First-principles data

According to PBEsol, a Ga-for-Zn substitution (Ga_Zn) in Mn2ZnS4 (I4_1/amd) (1 of 4 replaced) has a lattice constant a of 6.810 Å, a lattice constant c of 9.635 Å, a mean distance from the doped site to its 4 nearest neighbours of 2.294 Å and a change in volume per atom of -0.030 %.
According to r2SCAN, Nb2RuPt (P4/mmm) has a lattice constant a of 2.881 Å, a lattice constant c of 7.717 Å, a density of 12.49 g/cm³, a mean distance to the nearest neighbour of 2.767 Å and a shortest distance between two atoms of 2.729 Å.
At the PBEsol level, Ta2CrV2N5 (P3m1) shows a lattice constant a of 2.815 Å and a lattice constant c of 13.51 Å.
At the PBE level, an As-for-Si substitution (As_Si) in CaF2-type nickel disilicide (1 of 16 replaced) shows a lattice constant a of 5.478 Å, a mean distance from the doped site to its 4 nearest neighbours of 2.427 Å and a change in volume per atom of 1.876 %.
At the PBEsol level, Al2GaN3 (Imm2) shows a lattice constant a of 3.127 Å, a lattice constant b of 9.377 Å, a lattice constant c of 4.415 Å, a density of 4.251 g/cm³, a mean distance to the nearest neighbour of 1.901 Å and a shortest distance between two atoms of 1.890 Å.
At the PBEsol level, Ga3AlN4 (Pm) shows a lattice constant a of 5.141 Å, a lattice constant b of 3.164 Å and a lattice constant c of 5.476 Å.
According to PBE, GeSn3PO7 (Pmm2) (far pair) has a lattice constant a of 6.331 Å, a lattice constant b of 6.854 Å, a lattice constant c of 7.709 Å and a shortest distance between the two P atoms of 4.770 Å.
At the PBEsol level, Sn2GeSiO8 (Cmmm) shows a lattice constant a of 6.362 Å, a lattice constant b of 6.491 Å and a lattice constant c of 6.021 Å.
According to PBE, SiGe5N8 (I-4) has a lattice constant a of 6.830 Å and a lattice constant c of 6.768 Å.
At the PBEsol level, a Bi-for-Nb substitution (Bi_Nb) (site 1 of 2) in Nb4TaN5 (P-6m2) (dopant: Bi, 8.33%) shows a lattice constant a of 2.953 Å, a lattice constant c of 14.47 Å, a mean distance from the doped site to its 6 nearest neighbours of 2.423 Å and a change in volume per atom of 2.609 %.
According to rev-vdW-DF2, PbGePBr (Pmn2_1) has a lattice constant a of 3.870 Å, a lattice constant b of 11.46 Å, a lattice constant c of 4.619 Å, a density of 6.336 g/cm³, a mean distance to the nearest neighbour of 2.655 Å and a mean spacing of the layers of 11.46 Å.
At the PBEsol level, Ti3HfC3N (R3m) shows a lattice constant a of 3.090 Å and a lattice constant c of 30.04 Å.
At the PBE level, Pd2Te2SeS (Pm) shows a lattice constant a of 4.959 Å, a lattice constant b of 3.910 Å and a lattice constant c of 6.769 Å.
At the PBE level, tantalum nitride (P6_3/mmc) shows a lattice constant a of 2.920 Å, a lattice constant c of 5.918 Å, a density of 14.82 g/cm³, a mean distance to the nearest neighbour of 2.243 Å and a shortest distance between two atoms of 2.243 Å. When TaN (P63/mmc) is measured, a = 3.048, c = 4.918 Å (diffraction). When TaN (phase not stated) is measured, the density is 14 g/cm³.
According to PBEsol, a Sn-for-Al substitution (Sn_Al) in AlMoB (C2/c) (1 of 10 replaced) has a lattice constant a of 3.204 Å, a lattice constant b of 14.04 Å, a lattice constant c of 3.116 Å, a mean distance from the doped site to its nearest neighbour of 2.474 Å and a change in volume per atom of 1.753 %.
According to r2SCAN, V2ZrCN2 (P3m1) has a lattice constant a of 3.053 Å and a lattice constant c of 7.381 Å.